Simulation summary

We ran r2SCAN on monoclinic CuAu₂F₈ in No. 14 (T/K = 300) and found that its intragrain lattice thermal conductivity along a for a grain size of 100 nm is 2.6 W/(m·K), its intragrain lattice thermal conductivity along b for a grain size of 100 nm is 1.4 W/(m·K) and its phonon thermal conductivity in the c direction inside one 100 nm grain is 1.6 W/(m·K).
We ran r2SCAN on Y3Sc2Ga3O12 in Ia-3d (at 600 K) and found that its ω at 50% κ_ph accumulation (100 nm grains) is 63 1/cm and its ω at 90% κ_ph accumulation (100 nm grains) is 199 1/cm.
We ran r2SCAN on orthorhombic yttrium oxytelluride in No. 70 (T/K = 600) and found that its lattice thermal conductivity is 2.5 W/(m·K), its phonon thermal conductivity of the isotopically pure crystal is 2.5 W/(m·K), its lattice thermal conductivity at a crystallite size of 100 nm is 2.1 W/(m·K), its phonon thermal diffusivity D_ph is 1.2 mm²/s, its constant-volume volumetric heat capacity ρc_v is 2.11 MJ/(m³ K) and its heat-capacity-weighted relative anharmonic linewidth (% of phonon frequency) is 3.9.
We ran r2SCAN on Fe₂AlB₂ MAB phase and found that its relative volume increase due to zero-point motion is 0.82 % of volume, its equilibrium volume at 300 K is 9.16 Å³ per atom, its ρ(300 K) is 5.81 g/cc, its static bulk modulus B_0 is 228 GPa, its K(T = 0 K) is 221 GPa and its K(T = 300 K) is 219 GPa. In the lab, Fe2AlB2 (Cmmm) shows a volume of 9.28 Å³/atom (diffraction) and a bulk modulus of 162.4 GPa (298 K, mechanical resonance).
We ran r2SCAN on monoclinic Ag₂Mn₃S₆ in No. 12 and found that its Ag-projected ⟨ω_ph⟩ is 71 1/cm, its Mn-projected ⟨ω_ph⟩ is 192 1/cm and its S-projected ⟨ω_ph⟩ is 220 1/cm.
When RbVP2S7 in C2 is calculated with r2SCAN+rVV10 and HSE06, the static dielectric constant is 11.
We ran r2SCAN on monoclinic scandium sesquisulfide in No. 12 (T/K = 600) and found that its lattice thermal conductivity is 2.7 W/(m·K), its phonon thermal conductivity of the isotopically pure crystal is 2.7 W/(m·K), its lattice thermal conductivity at a crystallite size of 100 nm is 2.1 W/(m·K), its phonon thermal diffusivity D_ph is 1.4 mm²/s, its constant-volume volumetric heat capacity ρc_v is 1.89 MJ/(m³ K) and its heat-capacity-weighted relative anharmonic linewidth (% of phonon frequency) is 3.2.
When cubic Sc₃Al₅O₁₂ in No. 230 is calculated with r2SCAN, the Sc-projected ⟨ω_ph⟩ is 245 1/cm, the Al-projected ⟨ω_ph⟩ is 470 1/cm and the O-projected ⟨ω_ph⟩ is 493 1/cm.